Task: estimate the HSE06 result for C4Cl6 (R-3, #148).
Answer: calculated least direct gap 5.72 eV

Q: What does r2SCAN+rVV10 give for KBiCu2O4 (P4/mmm, #123)?
A: The shear modulus is 57.9 GPa and the Young's modulus is 145 GPa.

Q: What does HSE06 give for Cs3Rb2CuSb2 (R-3m, #166)?
A: The calculated band gap is 1.75 eV.

Task: estimate the PBEsol result for KAgO (Cmc21, #36).
Answer: net moment 0.00 μB/atom

Task: estimate the an independent-particle absorption spectrum (r2SCAN+rVV10, shifted to HSE06's gap) result for Cs2Li2HfTe4 (C222, #21) (gap: HSE06, wavelength: 589, thickness: 500).
Answer: calculated height of the onset of absorption above the band gap 0.59 eV, spread of the onset of absorption between polarisations 0.39 eV, absorption coefficient at 589 nm 0.00 per μm, limiting solar efficiency of a film 500 nm thick 4.5 %, refractive index at 589 nm 2.40 and birefringence at 589 nm 0.023

Q: What does r2SCAN give for Mg6Ni3Ru (R32, #155)?
A: The density is 4.44 g/cm³, the energy above competing phases is 109 meV/atom, the cohesive energy is 3.08 eV/atom and the states at Fermi level is 0.61 per eV per atom.

Task: estimate the PBEsol result for Co3NSe (Fd-3m, #227).
Answer: energy of formation -0.14 eV/atom

Task: estimate the r2SCAN result for LiBa2PuO6 (Fm-3m, #225).
Answer: largest atomic moment 1.15 μB, magnetisation 0.00 T and lead of parallel spins over the best other order -1 meV per magnetic atom

Task: estimate the PBE result for Na3Cr4O8 (R3m, #160).
Answer: net moment 0.00 μB/atom

Q: What does r2SCAN give for LuIr3B (Pm-3m, #221)?
A: The net moment is 0.00 μB/atom.

Task: estimate the r2SCAN+rVV10 result for Li3TlTiSe4 (P-43m).
Answer: net moment 0.00 μB/atom

Q: What does r2SCAN+rVV10 give for PbMg2Cl6 (P-31m, #162)?
A: The volume is 25.4 Å³/atom.

Task: estimate the r2SCAN+rVV10 result for Bi2ZnTe4 (R3m, #160).
Answer: energy of formation -0.29 eV/atom

Q: What does HSE06 give for Ba2LaBiO6 (I4/m, #87)?
A: The net moment is 0.00 μB/atom.

Task: estimate the r2SCAN result for CoNiP (F-43m, #216).
Answer: volume 11.5 Å³/atom

Task: estimate the HSE06 result for KIF5(HF2) (Amm2, #38).
Answer: calculated band gap 5.91 eV

Task: estimate the r2SCAN result for EuNbB4 (P6/mmm, #191).
Answer: shear modulus 193.2 GPa and Young's modulus 437 GPa

Q: What does r2SCAN give for GdRhBi (P63mc)?
A: The net moment is 0.00 μB/atom.

Q: What does r2SCAN give for Gd2Cu2In (P4/mbm, #127)?
A: The largest atomic moment is 7.18 μB, the magnetisation is 1.65 T, the size of the spin polarisation at Fermi level is 4 % and the lead of parallel spins over the best other order is 17 meV per magnetic atom.
Experiment gives it an ordered moment of 7 μB (for Gd, 2 K, saturation magnetisation per Gd).

Q: What does PBE give for LiScAl2 (F-43m, #216)?
A: The energy of formation is -0.20 eV/atom.

Q: What does the RPA on formation and cohesion (on PBEsol's orbitals) give for ZrPd3 (Pm-3m, #221) (remark: from hcp Zr)?
A: The formation energy by the RPA is -0.85 eV per atom.
In experiments on ZrPd3 (P63/mmc), the formation enthalpy is -337.6 kJ/mol, or -0.8747 eV/atom (powder, direct synthesis calorimetry).

Task: estimate the r2SCAN result for KB3H (I4/mmm).
Answer: volume 13.1 Å³/atom

Q: What does r2SCAN+D4 give for NH4SF3 (P-1)?
A: The density is 2.08 g/cm³ and the energy above competing phases is 193 meV/atom.

Q: What does r2SCAN+U give for CrReF7 (I4mm, #107)?
A: The volume is 13.0 Å³/atom.

Q: What does r2SCAN give for RbIrF7 (R3, #146)?
A: The net moment is 0.33 μB/atom.

Task: estimate the rev-vdW-DF2 result for AsHBr2 (Cmc21).
Answer: volume 24.6 Å³/atom

Q: What does r2SCAN+rVV10 give for KNbOI4 (C2)?
A: The density is 4.74 g/cm³, the energy above competing phases is 11 meV/atom and the cohesive energy is 3.67 eV/atom.

Task: estimate the r2SCAN result for VNiH3 (Cmcm, #63) (NSP calculation).
Answer: volume 6.5 Å³/atom

Task: estimate the PBE result for Li2Pt (P6/mmm, #191).
Answer: volume 13.6 Å³/atom
As measured, Li2Pt (P6/mmm) has a volume of 13.46 Å³/atom (diffraction).

Task: estimate the r2SCAN+rVV10 result for LiTlPo (P63mc, #186).
Answer: net moment 0.00 μB/atom

Task: estimate the r2SCAN result for K2B6H6 (Fm-3m, #225).
Answer: electronic permittivity by r2SCAN 2.76

Q: What does r2SCAN give for Li2PS3 (P-31m, #162)?
A: The bulk modulus is 40 GPa.